Calculated properties

Q: What does DFT (PBEsol) give for MnFePt6 in Fm-3m (remark: doubtful: it includes the strain energy of another functional's geometry)?
A: The energy of formation is -0.23 eV per atom.

Q: What does SevenNet-0 (machine-learned potential) give for rhombohedral Zn₃Cu₂O₅ in R3m?
A: The bulk modulus is 127 GPa.

Q: What does HSE06@PBE give for tetragonal ordered Hf₀.₅Zr₀.₅O₂ in P4/mmm (P = 8 GPa)?
A: The calculated band gap is 5.31 eV.

Task: estimate the MACE-MPA-0 (machine-learned potential) result for ZrTi3Si4 in Pmm2.
Answer: energy of formation -0.54 eV per atom

Task: estimate the r2SCAN meta-GGA result for monoclinic Sn₂TiSi₃O₁₂ in P2 (under biaxial strain of +2% in the (100) plane, other dimensions fixed).
Answer: mean electron mass 0.92 electron masses

Task: estimate the DFT (PBE) result for tetragonal Ca₄PBiO in I4mm.
Answer: lowest optical phonon at the zone centre (negative if imaginary) 77.09 cm⁻¹

Q: What does DFT (PBE) give for tetragonal VBi₂AsO₈ in I4̄?
A: The volume is 13.1 Å³ per atom.

Task: estimate the DFT (PBE) result for rhombohedral NbTaLi₂O₆ in R3̄ (P = 3 GPa).
Answer: volume 10.6 Å³ per atom

Q: What does DFT (PBEsol) give for monoclinic Al₄GaInN₆ in Cm (-1.5% [100] uniaxial strain)?
A: The energy relative to the unstrained cell is 2.190 meV/atom and the uniaxial stress, positive in tension is -3.999 GPa.

Task: estimate the DFT-LDA result for In2TeSe in R3m (-4.5% biaxial strain in the (0001) plane).
Answer: hole mass (harmonic mean over directions) 0.220 m_e

Q: What does r2SCAN meta-GGA give for cubic TiZrBa₂O₆ in Fm3̄m (-1% [111] uniaxial strain)?
A: The volume is 13.7 Å³ per atom.

Task: estimate the HSE03 result for rhombohedral LaFeO3 in R-3c (spins alternating (0001) planes).
Answer: calculated smallest direct gap 3.170 eV and largest spin moment on one atom 4.113 μB
In experiments on LaFeO3 (orthorhombic perovskite, Pnma), the ordered moment is 4.6 μB (for Fe).

Q: What does PET-OMAD-S (machine-learned potential) give for trigonal V₂C in P3̄m1?
A: The volume is 10.6 Å³ per atom.
Measurements on V2C (Pbcn) find a volume of 10.99 Å³/atom (diffraction).

Q: What does EAM (force field) give for orthorhombic MoW₆ in Fmmm?
A: The volume is 15.8 Å³ per atom.

Q: What does rev-vdW-DF2 give for orthorhombic ordered W₀.₂₅Mo₀.₇₅Te₂ in Imm2 (+1.2% [001] uniaxial strain)?
A: The energy relative to the unstrained cell is 1.261 meV/atom and the uniaxial stress, positive in tension is 1.386 GPa.

Q: What does LAK give for tetragonal Y₄Sb₂O in I4/mmm?
A: The density of states within about 0.2 eV of the Fermi level is 0.421 states/eV per atom.

Task: estimate the MACE-MPA-0 (machine-learned potential) result for orthorhombic TiZr₂HfO₈ in C222 (ε = -3% along [100], all other strain components zero).
Answer: energy relative to the unstrained cell 9.815 meV/atom and uniaxial stress, positive in tension -7.703 GPa

Q: What does GFN1-xTB (tight binding) give for monoclinic SbB₃N₄ in Pm (lattice parameters set to AlB₃N₄ values)?
A: The calculated smallest direct gap is 1.281 eV.

Q: What does HSE06 hybrid DFT give for TiO2 in P3121?
A: The calculated smallest direct gap is 5.149 eV.
As measured, TiO2 (anatase, I41/amd) has a smallest direct gap of 3.98 eV (experiment quoted from earlier work).

Q: What does r2SCAN meta-GGA give for tetragonal ScYN₂ in I4₁/amd?
A: The calculated band gap is 0.47 eV.

Q: What does DFT (PBEsol) give for tetragonal TaFeBa₂O₆ in P4/mmm (ferromagnetically ordered)?
A: The net moment is 0.43 μB per atom.

Q: What does HSE06@PBE give for BeHgZn2Te4 in C2?
A: The calculated band gap is 1.82 eV.

Q: What does DFT (PBEsol) give for monoclinic TaInN₂O in C2/m (P = 6 GPa)?
A: The calculated band gap is 0.61 eV.

Task: estimate the r2SCAN+rVV10 result for hexagonal TaBiC₂ in P6₃mc.
Answer: hole mass (harmonic mean over directions) 0.466 m_e